PET-OMat-S (machine-learned potential) predicts that NaAlSi (P4/nmm, tetragonal) ((110) biaxial strain, ε∥ = +1%, ε⊥ = 0) has a ΔE vs. the undeformed cell of 1.137 meV atom⁻¹ and a ⟨σ∥⟩ (tension positive) of 0.817 GPa.
r²SCAN predicts that Ba2TiMoO6 (P4/mmm, tetragonal) has a near-Fermi-level density of states (DOS, window half-width ≈ 0.2 eV) of 0.248 states/eV per atom.
r2SCAN+D3(BJ) predicts that NaCl-type LiI (at p = 1 GPa) has a V/N of 25.5 Å^3/atom. As measured, LiI (Fm-3m) at ambient pressure has a volume of 27.00 Å³/atom (diffraction).
PBE gives Tl2ClBr (P4/mmm, tetragonal) an effective mass of electrons of 0.35 m0.